Computed values

PBEsol run on L12-ordered Fe3Au finished: volumetric mass density = 11.87 g/cm^3, nearest-neighbor distance averaged over all atoms = 2.622 Å, a-axis length = 3.708 Å, mean distance between the iron site and the 12 closest atoms = 2.622 Å
PBE run on Fe2PtPd (Cmcm, #63) finished: volumetric mass density = 12.33 g/cm^3, nearest-neighbor distance averaged over all atoms = 2.681 Å
PBEsol run on rock-salt AlSb (Fm-3m, #225) finished: volumetric mass density = 5.334 g/cm^3, nearest-neighbor distance averaged over all atoms = 2.850 Å, a-axis length = 5.700 Å, mean distance between the aluminum site and the 6 closest atoms = 2.850 Å [measured: AlSb (F-43m): density = 4.18 g/cm³ (solid at its melting point)]
PBEsol run on FeRu (Fd-3m, #227) (remark: not the ground state) finished: volumetric mass density = 10.69 g/cm^3, nearest-neighbor distance averaged over all atoms = 2.583 Å, a-axis length = 7.306 Å
PBEsol run on KBiSn2O6 (P4/mmm, #123) finished: volumetric mass density = 7.294 g/cm^3, a-axis length = 4.045 Å
PBE run on ordered Sn0.5Ge0.5O2 (F-43m, #216) finished: volumetric mass density = 2.787 g/cm^3, nearest-neighbor distance averaged over all atoms = 1.779 Å, a-axis length = 8.474 Å, mean distance between the tin site and the 4 closest atoms = 1.918 Å
PBEsol run on Ga2Al2N3Sb (Pm, #6) finished: volumetric mass density = 4.821 g/cm^3, nearest-neighbor distance averaged over all atoms = 1.973 Å, a-axis length = 5.176 Å, lattice constant b = 3.250 Å, unit-cell edge length c = 7.317 Å, cell angle beta (conventional cell) = 91.61 deg
PBE run on Bi2FeAlO6 (P4/mmm, #123) finished: volumetric mass density = 8.849 g/cm^3, nearest-neighbor distance averaged over all atoms = 2.062 Å, a-axis length = 3.812 Å, unit-cell edge length c = 7.708 Å, mean distance between the bismuth site and the 12 closest atoms = 2.705 Å
PBEsol run on Ba2HfZrO6 (Fm-3m), -2% biaxial strain in the (001) plane finished: volumetric mass density = 7.539 g/cm^3, nearest-neighbor distance averaged over all atoms = 2.221 Å, shortest Ba nearest-neighbour distance = 2.891 Å, maximum distance from Ba to its first-shell neighbors = 2.937 Å, out-of-plane strain ε_⊥ for the (001) orientation = 1.087 %
PBEsol run on SnCd2Se2Te (Immm, #71) finished: volumetric mass density = 6.962 g/cm^3, nearest-neighbor distance averaged over all atoms = 2.839 Å, a-axis length = 4.117 Å, lattice constant b = 5.963 Å, unit-cell edge length c = 12.22 Å, mean distance between the cadmium site and the 6 closest atoms = 2.914 Å
PBE run on NbAl5 (R-3c, #167) finished: volumetric mass density = 3.845 g/cm^3, nearest-neighbor distance averaged over all atoms = 2.754 Å, a-axis length = 5.057 Å, unit-cell edge length c = 26.65 Å, mean distance between the niobium site and the 12 closest atoms = 2.847 Å
PBEsol run on In6PAs5 (P3m1, #156) finished: volumetric mass density = 5.463 g/cm^3, nearest-neighbor distance averaged over all atoms = 2.612 Å, a-axis length = 4.280 Å, unit-cell edge length c = 20.97 Å, mean distance between the indium site and the 4 closest atoms = 2.621 Å
PBEsol run on ScB2N3 (Cmc21) finished: volumetric mass density = 3.813 g/cm^3, nearest-neighbor distance averaged over all atoms = 1.668 Å, a-axis length = 2.751 Å, lattice constant b = 15.94 Å, unit-cell edge length c = 4.313 Å, mean distance between the scandium site and the 4 closest atoms = 2.081 Å
PBE run on SnCdO2 (Pm) finished: volumetric mass density = 6.117 g/cm^3, nearest-neighbor distance averaged over all atoms = 2.155 Å, a-axis length = 5.175 Å, lattice constant b = 3.554 Å, unit-cell edge length c = 11.65 Å, cell angle beta (conventional cell) = 91.56 deg
PBEsol run on K2PdH4 (I4/mmm, #139) finished: volumetric mass density = 2.461 g/cm^3, nearest-neighbor distance averaged over all atoms = 2.019 Å, a-axis length = 3.757 Å, unit-cell edge length c = 18.04 Å, mean first-shell distance at the H site = 1.811 Å
r2SCAN run on Th5Sb3 (P63/mcm, #193) finished: volumetric mass density = 10.28 g/cm^3, nearest-neighbor distance averaged over all atoms = 3.193 Å, a-axis length = 9.407 Å, unit-cell edge length c = 6.433 Å, mean distance between the antimony site and the 11 closest atoms = 3.429 Å
PBEsol run on Ta4Ti2C3N3 (P-62m, #189) finished: volumetric mass density = 11.64 g/cm^3, nearest-neighbor distance averaged over all atoms = 2.199 Å, a-axis length = 5.129 Å, unit-cell edge length c = 5.620 Å, mean distance between the titanium site and the 6 closest atoms = 2.218 Å
PBEsol run on PbRuO3Se (Amm2, #38) finished: volumetric mass density = 7.723 g/cm^3, nearest-neighbor distance averaged over all atoms = 2.075 Å, a-axis length = 3.371 Å, lattice constant b = 6.488 Å, unit-cell edge length c = 8.557 Å, mean distance between the selenium site and the 2 closest atoms = 2.468 Å
PBEsol run on HfZr2SiO8 (I-42m, #121) finished: volumetric mass density = 6.793 g/cm^3, nearest-neighbor distance averaged over all atoms = 1.887 Å, a-axis length = 4.941 Å, unit-cell edge length c = 10.35 Å, mean distance between the silicon site and the 4 closest atoms = 1.674 Å
PBE run on ErS (Fm-3m, #225) (remark: not the ground state) finished: volumetric mass density = 7.665 g/cm^3, nearest-neighbor distance averaged over all atoms = 2.785 Å, a-axis length = 5.569 Å, mean distance between the erbium site and the 6 closest atoms = 2.785 Å [measured: density = 8.38 g/cm³, a = 5.424 Å]
r2SCAN run on Nb3Se4 (P63/m) finished: volumetric mass density = 6.398 g/cm^3, nearest-neighbor distance averaged over all atoms = 2.607 Å, a-axis length = 10.13 Å, unit-cell edge length c = 3.472 Å, mean first-shell distance at the Se site = 2.677 Å [measured: a = 10.012, c = 3.471 Å (Nb3Te4 type)]
PBE run on Pb3Zn2S4Se (R3m) finished: volumetric mass density = 6.159 g/cm^3, nearest-neighbor distance averaged over all atoms = 2.556 Å, a-axis length = 4.098 Å, unit-cell edge length c = 53.36 Å, mean distance between the zinc site and the 6 closest atoms = 2.972 Å
PBE run on KBiAlTaO6 (P4mm, #99) finished: volumetric mass density = 7.460 g/cm^3, nearest-neighbor distance averaged over all atoms = 2.082 Å, a-axis length = 3.962 Å, unit-cell edge length c = 7.828 Å, mean distance between the bismuth site and the 4 closest atoms = 2.414 Å
PBEsol run on Ta3NiC4 (Immm, #71) finished: volumetric mass density = 13.26 g/cm^3, nearest-neighbor distance averaged over all atoms = 1.862 Å, a-axis length = 3.139 Å, lattice constant b = 4.417 Å, unit-cell edge length c = 11.73 Å, mean first-shell distance at the Ta site = 2.279 Å
PBE run on cubic WO3 finished: volumetric mass density = 6.831 g/cm^3, nearest-neighbor distance averaged over all atoms = 1.917 Å, a-axis length = 3.834 Å, minimum W–neighbor distance d_min = 1.917 Å [measured: a = 3.772 Å (powder); WO3 (P21/c): density = 7.16 g/cm³]
rVV10 run on AlBSb2 (P-6m2) finished: volumetric mass density = 3.911 g/cm^3, nearest-neighbor distance averaged over all atoms = 2.431 Å, a-axis length = 4.211 Å, unit-cell edge length c = 7.779 Å, mean distance between the antimony site and the 3 closest atoms = 2.431 Å
PBEsol run on anatase-type SnO2 (I41/amd, #141) finished: volumetric mass density = 6.050 g/cm^3, nearest-neighbor distance averaged over all atoms = 2.065 Å, a-axis length = 4.015 Å, unit-cell edge length c = 10.26 Å, mean distance between the tin site and the 6 closest atoms = 2.071 Å [measured: SnO2 (cassiterite, P42/mnm): density = 6.992 g/cm³ (X-ray density)]
PBE+D3(BJ) run on SnMoSe2Te2 (P-6m2, #187) finished: volumetric mass density = 7.280 g/cm^3, nearest-neighbor distance averaged over all atoms = 2.894 Å, a-axis length = 3.319 Å, unit-cell edge length c = 15.01 Å, mean distance between the tin site and the 6 closest atoms = 3.251 Å
PBEsol run on BaPSe3 (P21/c, #14) finished: volumetric mass density = 4.840 g/cm^3, nearest-neighbor distance averaged over all atoms = 2.417 Å, a-axis length = 6.963 Å, lattice constant b = 7.822 Å, unit-cell edge length c = 12.28 Å, cell angle beta (conventional cell) = 123.7 deg [measured: a = 7.046 Å (single crystal, single-crystal X-ray diffraction, on the paper's own axes)]
PBE run on HfSiO4 (F-43m, #216), (001) plane strained biaxially by -2.4% finished: volumetric mass density = 3.249 g/cm^3, nearest-neighbor distance averaged over all atoms = 1.678 Å, shortest Hf nearest-neighbour distance = 1.930 Å, maximum distance from Hf to its first-shell neighbors = 1.930 Å, out-of-plane strain ε_⊥ for the (001) orientation = 3.623 % [measured: unstrained HfSiO4 (tetragonal, I41/amd): density = 7 g/cm³ (298 K)]
PBEsol run on CuFeOS (Pm, #6) finished: volumetric mass density = 5.439 g/cm^3, nearest-neighbor distance averaged over all atoms = 1.996 Å, a-axis length = 5.631 Å, lattice constant b = 2.975 Å, unit-cell edge length c = 6.130 Å, cell angle beta (conventional cell) = 95.33 deg
rev-vdW-DF2 run on SnMgO2 (Cm, #8) finished: volumetric mass density = 5.226 g/cm^3, nearest-neighbor distance averaged over all atoms = 2.019 Å, a-axis length = 4.926 Å, lattice constant b = 4.439 Å, unit-cell edge length c = 10.17 Å, cell angle beta (conventional cell) = 90.77 deg